DFT results

NaAgClBr [R3m, #160], +0.75% biaxial strain in the (0001) plane; PBEsol (remark: without LO-TO splitting); highest phonon wavenumber at q = 0 (without LO–TO splitting) 165 cm⁻¹
SnBi [I-4m2, #119], +3.6% biaxial strain in the (100) plane; PBE (remark: without LO-TO splitting); highest phonon wavenumber at q = 0 (without LO–TO splitting) 76 cm⁻¹
BSb [P-6m2, #187]; rev-vdW-DF2 (remark: without LO-TO splitting); highest phonon wavenumber at q = 0 (without LO–TO splitting) 715 cm⁻¹
LiCuIn2Se4 [I-4], -3.6% biaxial strain in the (001) plane; PET-OMAD-S (machine-learned potential) (remark: without LO-TO splitting); highest phonon wavenumber at q = 0 (without LO–TO splitting) 398 cm⁻¹
Rb2TiF6 [P-3m1], on the lattice of Rb2HfF6; PBE (remark: without LO-TO splitting); highest phonon wavenumber at q = 0 (without LO–TO splitting) 556 cm⁻¹
tetragonal perovskite BaTiO3, at 7.5 GPa; PBE (remark: without LO-TO splitting); highest phonon wavenumber at q = 0 (without LO–TO splitting) 514 cm⁻¹ [lab value: BaTiO3 (P4mm) at ambient pressure: highest zone-centre phonon 519 cm⁻¹ (polycrystal, Raman)]
Cu4AuAgSn4 [Pm, #6]; SevenNet-l3i5 (machine-learned potential) (remark: without LO-TO splitting); highest phonon wavenumber at q = 0 (without LO–TO splitting) 180 cm⁻¹
ZnO [F-43m, #216], -1% biaxial strain in the (111) plane; PET-MAD-S 1.6 (machine-learned potential) (remark: without LO-TO splitting); highest phonon wavenumber at q = 0 (without LO–TO splitting) 401 cm⁻¹ [lab value: ZnO (P63mc): highest zone-centre phonon 552 cm⁻¹ (the silent B1 mode, at 10 K, by inelastic neutron scattering, on a single crystal)]
Gd2SeO [R-3m, #166]; SevenNet-l3i5 (machine-learned potential) (remark: without LO-TO splitting); highest phonon wavenumber at q = 0 (without LO–TO splitting) 232 cm⁻¹
tetradymite-type Sb2SeTe2, -1.6% biaxial strain in the (0001) plane; PET-OMat-S+D3(BJ) (machine-learned potential) (remark: without LO-TO splitting); highest phonon wavenumber at q = 0 (without LO–TO splitting) 188 cm⁻¹ [lab value: unstrained Sb2SeTe2 (rhombohedral tetradymite-type, R-3m): highest zone-centre phonon 168 cm⁻¹ (300 K, polarised micro-Raman)]
CdZn3SSe3 [R3m]; SevenNet-l3i5 (machine-learned potential) (remark: without LO-TO splitting); highest phonon wavenumber at q = 0 (without LO–TO splitting) 262 cm⁻¹
CaZnNI [R3m]; SevenNet-0 (machine-learned potential) (remark: without LO-TO splitting); highest phonon wavenumber at q = 0 (without LO–TO splitting) 327 cm⁻¹
VWO5 [I4mm, #107]; MACE-MPA-0 (machine-learned potential) (remark: without LO-TO splitting); highest phonon wavenumber at q = 0 (without LO–TO splitting) 914 cm⁻¹
KTaO3 [Pm-3m, #221], +3% uniaxial strain along [110]; LDA (remark: without LO-TO splitting); highest phonon wavenumber at q = 0 (without LO–TO splitting) 565 cm⁻¹ [lab value: unstrained KTaO3 (Pm-3m): highest zone-centre phonon 546 cm⁻¹ (single crystal, 300 K, hyper-Raman scattering)]
ZrSiO4 [F-43m, #216]; PET-MAD-S 1.6 (machine-learned potential) (remark: without LO-TO splitting); highest phonon wavenumber at q = 0 (without LO–TO splitting) 1051 cm⁻¹ [lab value: ZrSiO4 (zircon, tetragonal, I41/amd): highest zone-centre phonon 1008 cm⁻¹ (Raman spectroscopy)]
ordered GaP0.25As0.5Sb0.25 [Cm, #8], on the lattice of In4PAs2Sb; PET-MAD-S 1.6+D3(BJ) (machine-learned potential) (remark: without LO-TO splitting); highest phonon wavenumber at q = 0 (without LO–TO splitting) 270 cm⁻¹